With PBEsol, we obtain for ZnAgIn2Al6 in Amm2, no. 38 an E_form of 0.1 eV atom⁻¹. Calculations on IrAgZn4Si2 in P-6m2, no. 187 with LDA yield an E_form of 0.0 eV atom⁻¹. With HSE06, we obtain for zinc-blende MgSe a volume of 26 A^3/atom. Calculations on InGaS2 in R3m, no. 160 with r²SCAN+D3(BJ) yield a calculated smallest valence-to-conduction band gap at the same k-point of 1.537 eV. Calculations on HfTe2 in P6_3mc, no. 186 with LDA (remark: without LO-TO splitting) yield a top zone-centre optical mode of 190 cm^-1. With DSH, we obtain for α-MgSO4 a calculated bandgap of 10.5 eV. With PBEsol, we obtain for GdCuO2 in P6_3/mmc, no. 194 ((0001)-plane biaxial strain: -1%) a volume of 15 A^3/atom. Experimentally, unstrained AgInO2 (R-3m) has a volume of 14.63 Å³/atom (diffraction). With PET-OMAD-S (machine-learned potential), we obtain for delafossite AgInO2 in R-3m (+0.8% biaxial strain in the (11-20) plane) a volume of 15 A^3/atom. With r²SCAN, we obtain for TaNO in C2/m (-4.5% uniaxial strain along [001], other dimensions held) a lowest ω_opt(Γ) (< 0 if imaginary) of 41.26 cm^-1, an ε∞ (isotropic average) of 6.763 and a mean long-wavelength refractive index of 2.601. Calculations on B8 AlP (P = 8 GPa) with HSE12s yield a volume of 15 A^3/atom. Experimentally, BN (hexagonal (layered), P63/mmc) has a smallest direct gap of 6.42 eV (film, 300 K, photocurrent excitation spectroscopy). With DD-RSH-CAM, we obtain for r-BN in R3m (+1% biaxial strain in the (0001) plane) a calculated smallest valence-to-conduction band gap at the same k-point of 7.201 eV. Calculations on InGa2P3 in Cmc21 (+2.4% biaxial strain in the (100) plane) with DSH yield a calculated smallest valence-to-conduction band gap at the same k-point of 1.840 eV.